Simulation summary

ZnCuMo$_{2}$O$_{8}$ (P-1), at 8 GPa by PBEsol => total magnetic moment per atom 0.1 μ_B/atom
MgCo2F6 (P-31m) by PBEsol => total magnetic moment per atom 0.7 μ_B/atom
Ba$_{2}$RuFeO$_{6}$ (Fm-3m) by LDA => total magnetic moment per atom 0.5 μ_B/atom
L12 FePd3 (Pm-3m), spins ferromagnetic by r2SCAN => total magnetic moment per atom 1.1 μ_B/atom [lab value: FePd3 (Pm-3m): saturation moment per atom = 1.1 μB (magnetic induction)]
Cr2OTeBr2 (Pmmn), at 1 GPa by MS-B86bl => total magnetic moment per atom 1.1 μ_B/atom
Fe9Al2Zn (P-3m1) by r2SCAN => total magnetic moment per atom 1.8 μ_B/atom
Cr2AsTe6 (P-31m) by SCAN+rVV10 => total magnetic moment per atom 0.5 μ_B/atom
Zr$_{2}$IrCo (R-3m), on the lattice of Ti2IrCo by OFR2 => total magnetic moment per atom 0.0 μ_B/atom
MoPt$_{2}$S$_{6}$ (C2/m) by r²SCAN+rVV10 => total magnetic moment per atom 0.2 μ_B/atom
FeS$_{6}$F$_{2}$ (P-1), spins alternating (010) planes by LDA => total magnetic moment per atom 0.0 μ_B/atom
Fe$_{6}$O (P-31m) by r2SCAN => total magnetic moment per atom 2.5 μ_B/atom
RuPtCoAl$_{3}$ (P4mm), +3% biaxial strain in the (001) plane by r2SCAN => total magnetic moment per atom 0.1 μ_B/atom